- Ba2TiSnO6 [P4/mmm]: rigid-ion Morse (force field) volume 13.4 Å³/atom
- ordered MoS1.5Se0.5 [Cm]: rev-vdW-DF2 volume 18.5 Å³/atom
- PdSeS [Pca2_1]: PET-MAD-S 1.6 (machine-learned potential) volume 21.1 Å³/atom
- SnPtS2Se2 [C2/m]: PET-MAD-S 1.6+D3(BJ) (machine-learned potential) volume 22.9 Å³/atom
- AlN [P-6m2]: LDA (remark: doubtful: it relaxed to a cell whose proportions differ from the given one's by over 8%) volume 11.1 Å³/atom [expt.: AlN (P63mc): volume 10.43 Å³/atom (diffraction)]
- cubic ZnS: revPBE volume 20.7 Å³/atom [expt.: volume 19.78 Å³/atom (diffraction)]
- Cd2ZnSTe2 [Imm2]: PBE+D4 volume 29.3 Å³/atom
- Ir4NiPd3Ge3Si5 [Pm]: r2SCAN volume 14.7 Å³/atom
- Ge-I: PBEsol volume 22.9 Å³/atom [expt.: volume 22.63 Å³/atom (diffraction)]
- R8 Si: PBEsol volume 17.8 Å³/atom [expt.: Si (Fd-3m): volume 20.02 Å³/atom (diffraction)]
- ordered Hf0.5Ti0.5MoSi2 [C2/m]: PBEsol volume 15.1 Å³/atom
- ordered SrZr0.5Ti0.5O3 [I4/m]: rigid-ion Morse (force field) volume 13.1 Å³/atom
- InAlO3 [C2/m]: PBEsol volume 12.0 Å³/atom
- ordered InTe0.25Se0.625S0.125 [Pm]: PBE+D3(BJ) volume 30.5 Å³/atom
- β-Sn3N4 [P6_3/m]: PBEsol volume 16.6 Å³/atom
- Cu2ZnHfSe4 [C2]: PBE volume 23.8 Å³/atom